Computed values

(0001)-oriented hexagonal sodium antimonide surface, 4.7 Å thick film
functional: DFT (PBEsol)
mean nearest-neighbour distance: 3.042 Å
extent of the slab's atomic coordinates along the surface normal: 3.018 Å
closest atom–atom distance: 3.018 Å

MnNbB2 (space group Amm2, orthorhombic)
functional: PET-OMat-S (machine-learned potential)
formation energy from the elements: -0.54 eV/atom

germanium nitride (space group I-43d, cubic), neutral lithium at an interstitial site (Li_i), 28 atoms/cell
functional: DFT (PBEsol)
maximum change in position of a host atom: 0.215 Å

2H-tantalum disulfide, freestanding sheet, 2-layer stack
functional: r2SCAN+D3(BJ)-ATM
computed energy band gap: 0.00 eV

(100)-oriented gallium phosphate surface (space group I-4, tetragonal), 7.4 Å thick film
functional: WC
remark: doubtful: it includes the strain energy of another functional's geometry
surface energy σ: 0.86 J m-2

(110)-oriented sphalerite-type cadmium selenide surface, 8.6 Å thick film
functional: HSE06@PBE
computed Eg^dir: 2.174 eV
lab value: bulk CdSe (sphalerite, F-43m): band gap 1.7 eV (300 K, direct)

barium monosilicide, (100)-oriented slab, ≈8 Å thick, Ba → Ca substitution at the outermost Ba sites
functional: DFT (PBE)
work function φ: 3.52 eV

Al3Cu (space group P4/mmm, tetragonal), neutral aluminum-on-copper antisite defect (Al_Cu), supercell of 32 atoms, under copper-rich conditions
functional: optB86b-vdW
remark: doubtful: it includes the strain energy of another functional's geometry
E_f: 0.69 eV

HgZnO2 (space group C2)
functional: MACE-MPA-0+D3(BJ) (machine-learned potential)
cell volume per atom: 14.8 Å3/atom

Ag2Na4SbAs (space group Amm2, orthorhombic)
functional: DFT (LDA)
remark: doubtful
conduction-band effective mass: 0.17 m0

Sn3Si5 (space group P3m1, trigonal), silicon-site magnesium (Mg_Si) (site 3 of 5), site fraction 1/20
functional: DFT (r2SCAN)
electronic density of states near the Fermi level (within about 0.4 eV): 0.120 states/eV per atom

PbGe (space group F-43m, cubic), germanium-site antimony (Sb_Ge), site fraction 1/16
functional: DFT (PBE)
length of lattice vector a: 6.487 Å
mean distance between the dopant and its 4 nearest neighbours: 2.988 Å
volume change per atom: 1.768 %

(001)-oriented pyrite-type CdSe2 surface (space group Pa-3, cubic), 13.5 Å thick film
functional: PBE0@PBE
computed energy band gap: 2.08 eV

ZnO (space group F-43m)
functional: DFT (PBEsol)
cell volume per atom: 11.8 Å3/atom
lab value: ZnO (P63mc): volume 11.90 Å³/atom (293 K, diffraction)

CdZn4S5 (space group R3m)
functional: DFT (PBEsol)
elastic stiffness c13: 46.73 GPa
elastic stiffness c33: 137.4 GPa
elastic stiffness c44: 25.12 GPa

Sn2SiS4 (space group P21/c, monoclinic)
functional: r2SCAN+rVV10
remark: doubtful: it includes the strain energy of another functional's geometry
formation energy from the elements: -0.67 eV/atom

niobium disilicide, (0001)-oriented slab, thickness: approx. 9 Å
functional: DFT (LDA)
work function φ: 4.24 eV

AlInO3 (space group P63/mmc, hexagonal), neutral aluminum-on-indium antisite defect (Al_In), 40 atoms/cell
functional: WC
computed maximum gap around the Fermi energy: 2.243 eV
computed highest occupied to lowest unoccupied eigenvalue gap: 2.243 eV

pyrochlore lanthanum hafnate (space group Fd-3m, cubic)
functional: DFT (PBE)
cell volume per atom: 14.4 Å3/atom

PdRbCsBrCl5 (space group Imm2, orthorhombic)
functional: DFT (PBEsol)
cell volume per atom: 28.3 Å3/atom

HfZrN2 (space group Pmmn), (001) surface, 16.5 Å film
functional: DFT (PBE)
computed energy band gap: 0.00 eV

BiSb3Se6 (space group Cm, monoclinic), freestanding sheet, 1L nanosheet
functional: r2SCAN+D3(BJ)
mean nearest-neighbour distance: 2.783 Å
thickness between the outermost atoms: 6.950 Å
length of lattice vector a: 4.037 Å
b: 7.031 Å

(11-20)-oriented CuScTe2 surface (space group P3m1, trigonal), 6.3 Å thick film
functional: DFT (PBE)
surface energy σ: 0.43 J m-2

MgSbSe3 (space group R-3, rhombohedral)
functional: PBE+D3
orientationally averaged effective hole mass (harmonic average): 0.905 m0

ZnPbTe2 (space group P63mc, hexagonal), freestanding sheet, 1L nanosheet
functional: hybrid DFT (HSE06)
remark: doubtful
conduction band minimum below the vacuum level: 3.83 eV

TaIrSi2 (space group Pmn21), (110) surface, 10.0 Å film
functional: DFT (PBEsol)
remark: doubtful: it includes the strain energy of another functional's geometry
surface energy σ: 1.33 J m-2

(101)-oriented cadmium indium selenide surface (space group I-42m, tetragonal), 10.6 Å thick film
functional: HSE06@PBE
ionization potential (IP): 6.39 eV

Ge3Si3N8 (space group Imm2, orthorhombic)
functional: DFT (PBEsol)
length of lattice vector a: 5.652 Å
b: 5.675 Å
cell parameter along the c axis: 8.012 Å

InSbSTe2 (space group R3m, rhombohedral), tellurium-site selenium (Se_Te) (next to 3 Sb), site fraction 1/14
functional: r2SCAN+D3(BJ)
computed maximum gap around the Fermi energy: 0.498 eV
computed highest occupied to lowest unoccupied eigenvalue gap: 0.498 eV

Bi2Sb2S3Te3, Pb substituting for Sb (site 1 of 2) in a sheet, 1 in 4
functional: DFT (PBE)
remark: doubtful
net μ_spin per cell: 0.331 Bohr magnetons
largest local magnetic moment (spin contribution): 0.041 Bohr magnetons

ScInO3 (space group R3c)
functional: DFT (LDA)
formation energy from the elements: -2.91 eV/atom

SnSi2Ge3 (space group P3m1, trigonal)
functional: DFT (PBE)
remark: doubtful
electronic density of states near the Fermi level (within about 0.2 eV): 0.050 states/eV per atom